DFT results

PET-OMAD-S (machine-learned potential) gives BaMg2Si2O7 [C2/c] (-1% uniaxial strain along [100]) a volume of 13.1 Å³ per atom. In experiments on unstrained BaMg2Si2O7 (C2/c), the volume is 13.19 Å³/atom (diffraction).
LDA gives WAlSe4 [Cmmm] a density of states within about 0.2 eV of the Fermi level of 0.726 states/eV per atom.
RS-DDH gives WZ InP ((10-10) in-plane biaxial strain of -2.4%, no out-of-plane cell relaxation) a computed smallest direct gap of 1.519 eV. As measured, InP (P63mc) has a band gap of 1.42 eV (nanostructure, 300 K, photoluminescence).
LDA gives Mg3HgZn4Se8 [P3m1] ((0001)-plane biaxial strain: -3%) a computed band gap of 0.31 eV.
GGA-PBEsol predicts that MnN [I4/mmm] ((100) in-plane biaxial strain of +2%, no out-of-plane cell relaxation) has a computed band gap of 0.00 eV.
BEEF-vdW gives Ir4Pt6Ni2CuAu3 [P1] a volume of 15.3 Å³ per atom.
GGA-PBEsol gives PbGe4O9 [C2] (+1.2% uniaxial strain along [100]) an energy relative to the unstrained cell of 0.683 meV/atom and a uniaxial stress, positive in tension of 1.470 GPa.
GGA-PBEsol predicts that IrCu4Al2 [R-3m] has a density of 9.230 g/cm³, a mean distance to the nearest neighbour of 2.531 Å, a lattice constant a of 2.723 Å, a lattice constant c of 42.06 Å and a mean distance from the Ir site to its 12 nearest neighbours of 2.661 Å.
LDA gives Hg2ZnS2Se [I4mm] a volume of 19.4 Å³ per atom.
GGA-PBEsol gives BC2V6 [R-3] a volume of 10.8 Å³ per atom.
r²SCAN gives Ni2PdSn2 [P3m1] a computed band gap of 0.00 eV.
PET-OMat-S (machine-learned potential) gives CrAg3Te4 [Imm2] a bulk modulus of 15 GPa.
SevenNet-0 (machine-learned potential) predicts that LaCl3 [P63/mmc] has a formation energy of -2.37 eV per atom. In experiments on LaCl3 (P63/m), the formation enthalpy is -255.91 kcal/mol (298 K, solution calorimetry).
GW (G0W0@HSE06) predicts that CrInF6 [R-3] has a computed band gap of 7.42 eV.
HSE predicts that InAl5P3Sb3 [P3m1] ((0001)-plane biaxial strain: -0.8%) has a computed smallest direct gap of 0.292 eV.
r2SCAN+D4 predicts that Sb2STe2 [P2/m] (remark: doubtful: the gap is so narrow that the bands may be inverted) has a hole mass (harmonic mean over directions) of 0.200 m_e.
HSE predicts that ZrNbSe3Te [Pm] has a density of states within about 0.4 eV of the Fermi level of 0.411 states/eV per atom.
r2SCAN+rVV10 predicts that C6Al2Cl10N2S4 [P-1] has a volume of 21.6 Å³ per atom. Experimentally, it has a volume of 22.63 Å³/atom (293 K, diffraction).
WC gives MnFe5PtCo [Amm2] a net magnetic moment of 2.19 μB per atom.
PET-OMat-S (machine-learned potential) predicts that Mg3ZnAl2P2N8 [P1] (remark: without LO-TO splitting) has a highest zone-center phonon frequency of 916 cm⁻¹.
rev-vdW-DF2 gives AgCuSe6 [C2/m] a volume of 24.3 Å³ per atom.
HSE gives Sr2CaGa2As4 [C2/m] a computed band gap of 0.40 eV.
GGA-PBEsol predicts that HfMnSb [P4/nmm] (fixed TiMnSb cell) has a density of states within about 0.2 eV of the Fermi level of 0.646 states/eV per atom.
SCAN+rVV10 predicts that Ti2PtNiSi2 [R3m] (uniaxial [11-20] strain of +1.2%) has a volume of 15.4 Å³ per atom.